First-principles data

trigonal Mo1 N2 Zr1 (P3̄m1) was studied in MACE-MPA-0 (machine-learned potential), where its bulk modulus B equals 274 GPa. rutile NbO2 (P42/mnm) was studied in GGA-PBEsol, where its mean density of states in a window of roughly ±0.2 eV centred on EF equals 0.493 states/eV per atom. anti-CdI2-type Ag₂O (+4.5% equibiaxial strain in (0001), other strain components zero) was studied in GGA-PBEsol (remark: without LO-TO splitting), where its highest phonon wavenumber at q = 0 (without LO–TO splitting) equals 264 cm-1. In the lab, unstrained Ag2O (Pn-3m) shows a highest zone-centre phonon of 540 cm⁻¹ (powder, 300 K, far-infrared absorption). trigonal Hg1 S2 Zn1 (P3m1) (+1.5% [112̄0] uniaxial strain) was studied in GGA-PBEsol, where its min. optical phonon freq. at Γ (imag. as negative) equals 38.97 cm-1. orthorhombic As1 O4 P1 (Pnma) (-1.6% (001) biaxial strain) was studied in PBE+D3(BJ), where its harmonic average of the effective mass of holes over crystal directions equals 2.675 m_0, its E_strain equals 1.981 meV per atom and its ⟨σ∥⟩ (tension positive) equals -1.605 GPa. tetragonal Ge1 O10 Zr4 (I4/mmm) (under 8 GPa pressure) was studied in GGA-PBEsol, where its relative volume change equals -3.042 %. Within GGA-PBE, tetragonal Hg3 Pb1 Se1 Te3 (P4/mmm) (in the CdHg₃SeTe₃ lattice) (remark: doubtful) is found to have a mean density of states in a window of roughly ±0.2 eV centred on EF of 0.407 states/eV per atom. Within GGA-PBEsol, monoclinic As2 Ga6 P1 Sb3 (Pm) is found to have a ⟨dNN⟩ (Ga site, 4-fold coordination) of 2.537 Å. Within PBE+D3(BJ), AlGa3N4 (Imm2) (remark: doubtful) is found to have a harmonic average of the effective mass of holes over crystal directions of 1.677 m_0. monoclinic Al6 Co2 Cu1 Ni3 (Cm) (under uniaxial strain of -4.5% in the [001] direction, other dimensions fixed) was studied in PET-OMat-S (machine-learned potential), where its E_strain equals 24.95 meV per atom and its σ_uniaxial (tensile > 0) equals -15.70 GPa. Sn2HfRuO6 (P4/mmm) was studied in WC, where its mean density of states in a window of roughly ±0.2 eV centred on EF equals 0.402 states/eV per atom, its spin polarization around the Fermi energy equals 7.88 % and its maximum local spin moment equals 0.595 Bohr magnetons. YCrAsS (P4/nmm) was studied in PET-OMat-S (machine-learned potential) (remark: doubtful: it relaxed to a cell whose proportions differ from the given one's by over 8%; without LO-TO splitting), where its highest phonon wavenumber at q = 0 (without LO–TO splitting) equals 335 cm-1.